Simulation summary

With HSE06, we obtain for MgAg$_{2}$F$_{8}$ (magnesium silver fluoride) [I422, tetragonal] a density of 4.496 g/cm³, a mean distance to the nearest neighbour of 1.941 Å, a lattice constant a of 5.401 Å, a lattice constant c of 9.926 Å and a mean distance from the Ag site to its 4 nearest neighbours of 1.917 Å.

Calculations on IrNiCu$_{3}$Al$_{5}$ intermetallic [Cm, monoclinic] (+3% shear strain between [100] and [010]) with PET-OMat-S (machine-learned potential) yield an energy relative to the unstrained cell of 2.876 meV/atom and a shear stress of 2.175 GPa.

With optB88-vdW, we obtain for C$_{14}$H$_{20}$MnN$_{2}$O$_{10}$ [P-1, triclinic] a largest spin moment on one atom of 4.576 μB.

Calculations on NaZrPO5 [C2/c] with B1WC yield a theoretical band gap of 5.74 eV.

With PBEsol, we obtain for K2CdGeSe3S [Cmm2] a volume of 26.2 Å³/atom.

Calculations on Ti$_{2}$Sn$_{2}$S$_{5}$Se$_{3}$ [P3m1, trigonal] with rev-vdW-DF2 yield a volume of 22.3 Å³/atom.

Calculations on La$_{2}$ZrO$_{2}$ (lanthanum zirconium oxide) [I4/mmm, tetragonal] with MACE-MPA-0 (machine-learned potential) (remark: doubtful: it relaxed to a cell whose proportions differ from the given one's by over 8%) yield a formation energy of -1.94 eV/atom.

With PBEsol, we obtain for CsClF$_{2}$ [P6$_{3}$/mmc, hexagonal] a volume of 29.4 Å³/atom.

Calculations on BN [F-43m] with GW (G0W0@PBE) yield a theoretical smallest direct gap of 11.04 eV. Experimentally, BN (hexagonal (layered), P63/mmc) has a smallest direct gap of 6.42 eV (film, 300 K, photocurrent excitation spectroscopy).

Calculations on Ba$_{2}$LaSbO$_{6}$ [R-3, rhombohedral] with PBEsol yield a lattice constant a of 6.114 Å, a lattice constant c of 14.73 Å, a density of 6.595 g/cm³, a mean distance to the nearest neighbour of 2.186 Å, a shortest distance from O to its first shell of neighbours of 2.008 Å and a longest distance from O to its first shell of neighbours of 2.008 Å.

Calculations on KTlI$_{2}$ (potassium thallium iodide) [R-3m, rhombohedral] (at 4 GPa) with N12 yield a theoretical smallest direct gap of 2.822 eV.

With r2SCAN, we obtain for Hf$_{4}$RuN$_{4}$ (hafnium ruthenium nitride) [I4/m, tetragonal] a theoretical band gap of 0.00 eV.